First-principles data

* half-Heusler ZrCoSn: DFT (r2SCAN) largest atomic moment 1.22 μB, magnetisation 0.00 T, size of the spin polarisation at Fermi level 0.00 %, lead of parallel spins over the best other order -24 meV per magnetic atom
* NiPbBi2 (Pnma): DFT (r2SCAN) bulk modulus 28 GPa
* CuZr4Sn3Te4 (P-42m): DFT-PBEsol shear modulus 60 GPa, Young's modulus 148 GPa
* Zr2N2Te (Immm): DFT (r2SCAN) density 5.71 g/cm³, energy above competing phases 17 meV/atom, cohesive energy 6.27 eV/atom
* RbNaCu2Te2 (P-3m1): DFT (r2SCAN) density 4.99 g/cm³, energy above competing phases 26 meV/atom, cohesive energy 3.01 eV/atom
* Sc2CuSi (I41md): the RPA on formation and cohesion (on r2SCAN's orbitals) formation energy by the RPA -0.55 eV per atom, cohesive energy by the RPA 4.44 eV per atom
* Ba4ZrSe6 (R-3c), K on Ba's site: the study of a defect (r2SCAN, along one configuration coordinate) room-temperature width of the acceptor's emission band 0.39 eV, defect's Huang-Rhys factor 27.6
* MgBeTe2 (I-42d): G0W0 with spin-orbit coupling theoretical band gap 3.27 eV
* ordered Sc1.5In0.5N (P63/mmc): DFT (r2SCAN) density 5.08 g/cm³, energy above competing phases 6 meV/atom, cohesive energy 5.65 eV/atom, states at Fermi level 0.34 per eV per atom
* PrPd3Be2 (Pnma): DFT (r2SCAN) volume 15.8 Å³/atom
* ordered Hf0.5Ti0.5O2 (P-1): G0W0 from r2SCAN, before the exciton theoretical band gap by G0W0, before the exciton 5.20 eV
* Gd16Si8O37 (P1): DFT (r2SCAN) bulk modulus 121 GPa
* Sc2CuAs (Cmcm): DFT (r2SCAN) (remark: the magnetic order is undecided) largest atomic moment 0.07 μB, magnetisation 0.04 T, size of the spin polarisation at Fermi level 1 %, lead of parallel spins over the best other order 0.0 meV per magnetic atom
* LaWO4I (Pc), (100) surface, on: cation: r2SCAN+U adsorption energy of NH3 on a metal or metalloid ion -1.07 eV
* K2TiSeS2 (C2/c): r2SCAN+rVV10 energy of formation -1.51 eV/atom
* NaCa14B5N15 (P4/m), V_N⁰ center, under nitrogen-rich conditions: DFT (r2SCAN) defect formation energy 0.73 eV
* Tl2GeO3 (Cc): DFT (r2SCAN) theoretical band gap 2.64 eV
* ordered CdTe0.125S1.875 (R3), (01-12) surface: r2SCAN+rVV10 surface energy 0.46 J/m2
* SrN2 (I4/mmm): DFT (r2SCAN) bulk modulus 75 GPa; vs measured: bulk modulus = 78 GPa (298 K, synchrotron powder XRD in a diamond-anvil cell)
* Ge3Se5 (P-3m1): DFT-PBEsol volume 22.0 Å³/atom
* TlSc3O6 (Ia-3): DFT (r2SCAN) net moment 0.00 μB/atom
* CuMg4O5 (I4/m), face: (0 0 1): r2SCAN+rVV10 share of the equilibrium shape on {001} 30 %
* Sc2SnTe (I41/amd), H_i center: r2SCAN+rVV10 binding energy of one added H atom -0.38 eV, volume that one added H atom takes up 1.8 Å³, change of the cell's net moment with one H atom added 0.00 μB
* 4H-SrMnO3 (P63/mmc): r2SCAN+U energy of formation -2.55 eV/atom
* Pt3AuPb4 (P-3m1), (11-20) surface: DFT (r2SCAN) surface energy 0.69 J/m2
* Pt2TiAl (P63/mmc): DFT (r2SCAN) density 12.15 g/cm³, energy above competing phases -3 meV/atom, cohesive energy 5.97 eV/atom, states at Fermi level 0.51 per eV per atom
* YRhMoO6 (P21/c): DFT (r2SCAN) shear modulus 80 GPa, Young's modulus 208 GPa
* KRu2S2 (I4/mmm): DFT (r2SCAN) volume 19.4 Å³/atom
* SiC (P42/mnm), (100) surface: DFT (r2SCAN) surface energy 1.87 J/m2; vs measured: SiC (phase not stated): mean surface energy = 2.8 J/m² (ceramic)
* Ba3AlHO4 (Pnma): r2SCAN+rVV10 volume 17.0 Å³/atom; vs measured: volume = 17.20 Å³/atom (293 K, diffraction)
* GaGeO3 (P-31m): DFT (r2SCAN) density 5.08 g/cm³, energy above competing phases 44 meV/atom, cohesive energy 4.87 eV/atom
* Na2Si2O5 (Cmme): hybrid DFT (HSE06) theoretical band gap 5.87 eV